When BaZrAs2 in P63/mmc is calculated with HSE06 (remark: without LO-TO splitting), the highest zone-center phonon frequency is 234 cm-1.
When Rb2Mg2PBi in P4mm is calculated with r2SCAN (remark: without LO-TO splitting), the highest zone-center phonon frequency is 291 cm-1.
We ran HSE06+D3 on ordered In0.5Ga0.5S0.75Se0.25 in P3m1 (remark: without LO-TO splitting) and found that its highest zone-center phonon frequency is 337 cm-1.
We ran PBEsol on Ba3BN3 in P4/mmm (remark: without LO-TO splitting) and found that its highest zone-center phonon frequency is 1641 cm-1.
We ran PBEsol on lithium niobite in P63/mmc (remark: without LO-TO splitting) and found that its highest zone-center phonon frequency is 704 cm-1.
When B3PAsSb in P3m1 (at 2 GPa) is calculated with N12 (remark: without LO-TO splitting), the highest zone-center phonon frequency is 788 cm-1.
We ran HSE06 on Sr4ZnIn in P4/mmm (remark: without LO-TO splitting) and found that its highest zone-center phonon frequency is 114 cm-1.
We ran r2SCAN on wurtzite gallium(III) nitride (uniaxial [1-100] strain of +1.2%) (remark: without LO-TO splitting) and found that its highest zone-center phonon frequency is 693 cm-1. When unstrained GaN (P63mc) is measured, the highest zone-centre phonon is 692 cm⁻¹ (300 K, inelastic x-ray scattering).
We ran HSE06 on W2AlC in P63/mmc (remark: without LO-TO splitting) and found that its highest zone-center phonon frequency is 710 cm-1.
We ran rVV10 on Pb2ZnO2I2 in C2/m (remark: without LO-TO splitting) and found that its highest zone-center phonon frequency is 538 cm-1.
We ran PBEsol on VRh in Cmmm (uniaxial [001] strain of +1.6%) (remark: without LO-TO splitting) and found that its highest zone-center phonon frequency is 312 cm-1.
We ran PBEsol on PtBiTe in Pmn21 (uniaxial [001] strain of +1.6%) (remark: without LO-TO splitting) and found that its highest zone-center phonon frequency is 160 cm-1.
We ran HSE06 on Ba2TaSnO6 in P4/mmm (-0.75% uniaxial strain along [110]) (remark: without LO-TO splitting) and found that its highest zone-center phonon frequency is 638 cm-1.
When Cs3CdH5 in I4/mcm is calculated with r²SCAN+D4 (remark: without LO-TO splitting), the highest zone-center phonon frequency is 1406 cm-1.
When Ti2Ta5Nb in I4/mmm is calculated with PBEsol (remark: without LO-TO splitting), the highest zone-center phonon frequency is 222 cm-1.
We ran PBEsol on HfSiO4 in I41/amd (+3% biaxial strain in the (001) plane, other dimensions held) (remark: without LO-TO splitting) and found that its highest zone-center phonon frequency is 944 cm-1. As measured, unstrained HfSiO4 (I41/amd) has a highest zone-centre phonon of 1018 cm⁻¹ (Raman spectroscopy).
When Mn2IrSn in F-43m is calculated with PBEsol (remark: not the ground state; without LO-TO splitting), the highest zone-center phonon frequency is 229 cm-1.
When cuprite (copper(I) oxide) (strained +4.5% in shear between [110] and [001]) is calculated with LDA (remark: without LO-TO splitting), the highest zone-center phonon frequency is 697 cm-1. Measurements on unstrained Cu2O (Pn-3m) find a highest zone-centre phonon of 79 meV (Γ4- (Γ15-) mode).
We ran r2SCAN on CaSnO3 in R-3 (-3% uniaxial strain along [11-20]) (remark: without LO-TO splitting) and found that its highest zone-center phonon frequency is 633 cm-1.
We ran PET-OMat-S (machine-learned potential) on CaFeRuGe2 in I-4m2 (remark: without LO-TO splitting) and found that its highest zone-center phonon frequency is 275 cm-1.
When In2SeS in R3m is calculated with PBEsol+D3 (remark: without LO-TO splitting), the highest zone-center phonon frequency is 274 cm-1.
When CsInBiH in P3m1 is calculated with PBEsol (remark: without LO-TO splitting), the highest zone-center phonon frequency is 1383 cm-1.
We ran SevenNet-l3i5 (machine-learned potential) on Ti2Se in P63/mmc (biaxial ε∥ = -1.2%, (0001) plane) (remark: without LO-TO splitting) and found that its highest zone-center phonon frequency is 330 cm-1.
When LiRhIn2 in Fm-3m is calculated with PBEsol (remark: without LO-TO splitting), the highest zone-center phonon frequency is 341 cm-1.
When 3R-MoSSe in R3m (at 2 GPa) is calculated with r²SCAN+D3(BJ) (remark: without LO-TO splitting), the highest zone-center phonon frequency is 447 cm-1. Measurements on MoSSe (P3m1) find a highest zone-centre phonon of 442 cm⁻¹ (film, 1 layer, 10 K, Raman).
When Ni2CuIn in P4/mmm is calculated with r2SCAN (remark: without LO-TO splitting), the highest zone-center phonon frequency is 249 cm-1.
We ran rVV10 on SnGeO2 in P4mm (remark: without LO-TO splitting) and found that its highest zone-center phonon frequency is 445 cm-1.
We ran BLYP on NaIn2I3 in Immm (remark: without LO-TO splitting) and found that its highest zone-center phonon frequency is 98 cm-1.
When Nb2CuGe in P4/mmm is calculated with MACE-MPA-0 (machine-learned potential) (remark: without LO-TO splitting), the highest zone-center phonon frequency is 228 cm-1.
We ran LDA on ordered PbSn0.5Ge0.5As2 in I-4 (remark: without LO-TO splitting) and found that its highest zone-center phonon frequency is 254 cm-1.
When ordered In0.75Al0.25As0.5Sb0.5 in P3m1 (uniaxial [0001] strain of -2%) is calculated with r2SCAN (remark: without LO-TO splitting), the highest zone-center phonon frequency is 345 cm-1.
We ran r2SCAN on phenacite-type germanium(IV) nitride (biaxial ε∥ = -1%, (10-10) plane) (remark: without LO-TO splitting) and found that its highest zone-center phonon frequency is 932 cm-1. As measured, unstrained Ge3N4 (Fd-3m) has a highest zone-centre phonon of 854 cm⁻¹ (polycrystal, Raman).